ordered Mg₀.₂₅Zn₀.₇₅O [Amm2] by MACE-MPA-0 (machine-learned potential) -> formation energy -1.84 eV per atom
α-quartz GeO2 [P3221] by PBE (remark: doubtful: it includes the strain energy of another functional's geometry) -> formation energy -1.55 eV per atom; vs experiment: formation enthalpy -1.9271 eV/atom (hexagonal, 298 K)
TaMoSe₄ [Cm] by PET-MAD-S 1.6 (machine-learned potential) (remark: doubtful: it includes the strain energy of another functional's geometry) -> formation energy -0.84 eV per atom
r-boron nitride [R3m], two-dimensional (2D) nanosheet, 1 layer by MACE-MPA-0 (machine-learned potential) (remark: doubtful: it includes the strain energy of another functional's geometry) -> formation energy -1.28 eV per atom
Au₃Cu [P4/mmm] by PBEsol -> formation energy -0.04 eV per atom; vs experiment: Au3Cu (phase not stated): formation enthalpy -16.1 kJ/mol (298 K)
double perovskite cesium silver indium bromide [Fm-3m] by PBE+D3(BJ) -> formation energy -1.38 eV per atom
rock-salt silver chloride [Fm-3m] by PBEsol -> formation energy -0.42 eV per atom; vs experiment: formation enthalpy -127.07 kJ/mol (298.15 K)
HfOS (hafnium oxysulfide) [P2₁3] by LDA -> formation energy -2.94 eV per atom
Sn₄PbS₃Te₂ [R3m] by PW91 (remark: doubtful: it includes the strain energy of another functional's geometry) -> formation energy -0.44 eV per atom
tuite (Ca₃P₂O₈) by PBEsol+D3(BJ) -> formation energy -3.04 eV per atom; vs experiment: Ca3P2O8 (β (low-temperature form), R3c): formation enthalpy -984.9 kcal/mol, or -3.285 eV/atom (298 K)
Hf3ZrO8 [P-42m] by LAK (remark: doubtful: it includes the strain energy of another functional's geometry) -> formation energy -3.87 eV per atom
ordered Zr₀.₅Ti₀.₅Li [Imma] by PW91 -> formation energy 0.10 eV per atom
Hf₂ZrS₆ [C2/m] by SevenNet-l3i5+D3(BJ) (machine-learned potential) -> formation energy -1.68 eV per atom
CsKNa2 [P4/mmm] by PBEsol -> formation energy 0.03 eV per atom
In2AlGa5O12 [P1] by MACE-MPA-0+D3(BJ) (machine-learned potential) -> formation energy -2.13 eV per atom
HfVSi₄ [Amm2] by vdW-DF-C09 (remark: doubtful: it includes the strain energy of another functional's geometry) -> formation energy -0.46 eV per atom
Cd₁₂S₉TeSe₂ [P31m] by PBEsol -> formation energy -0.57 eV per atom
M'-yttrium tantalate by PBE (remark: doubtful: it includes the strain energy of another functional's geometry) -> formation energy -3.34 eV per atom; vs experiment: formation enthalpy -2067 kJ/mol (M' monoclinic, powder, 298 K, oxide melt solution calorimetry with literature oxide enthalpies)
ordered AlSb₀.₂P₀.₄As₀.₄ [P1] by r2SCAN (remark: doubtful: it includes the strain energy of another functional's geometry) -> formation energy -0.57 eV per atom
TaNb₂N₅ [Cmc2₁] by MACE-MPA-0 (machine-learned potential) -> formation energy -0.92 eV per atom
Sr2HfRuO6 [I4/m] by PBEsol -> formation energy -2.69 eV per atom
ordered Li₂CdSn₀.₅Ge₀.₅S₄ [Pm] by PET-OMAD-S (machine-learned potential) -> formation energy -0.87 eV per atom
PtCuO₂ [Pmna] by MACE-MPA-0 (machine-learned potential) -> formation energy -0.62 eV per atom
ordered BiSbSe₁.₅Te₁.₅ [C2/m] by MACE-MPA-0+D3(BJ) (machine-learned potential) -> formation energy -0.28 eV per atom